[DFT (LDA)] AgCuRu in P3m1: volume = 14 Å³ per atom
[DFT-PBEsol] α-aluminum trihydride, (10-10) plane strained biaxially by +2%: bulk modulus = 34 GPa [observed: unstrained AlH3 (R-3c): bulk modulus 40 GPa]
[optB86b-vdW] Ge2Si in I41/amd: volume = 23 Å³ per atom
[DFT-r2SCAN] WTaNb2C4 in P4/mmm (remark: doubtful): density of states within about 0.2 eV of the Fermi level = 0.371 states/eV per atom
[GFN1-xTB (tight binding)] ordered Ge0.25Si0.75 in Fmm2, +2% uniaxial deformation along [100]: energy relative to the unstrained cell = 3.269 meV/atom, uniaxial stress, positive in tension = 2.157 GPa
[DFT-PBEsol] InAl2N3 in I-4m2 (remark: without LO-TO splitting): top optical phonon = 714 cm⁻¹
[DFT-PBE] lonsdaleite elemental silicon, under +1.5% shear between [1-100] and [11-20]: calculated smallest direct gap = 0.969 eV [observed: unstrained Si (Fd-3m): smallest direct gap 3.4 eV (298 K, at Γ)]
[DFT-PBEsol] 4H-metallic silver, (0001) plane strained biaxially by -3%: volume = 16 Å³ per atom [observed: unstrained Ag (P63/mmc): volume 18.04 Å³/atom (diffraction)]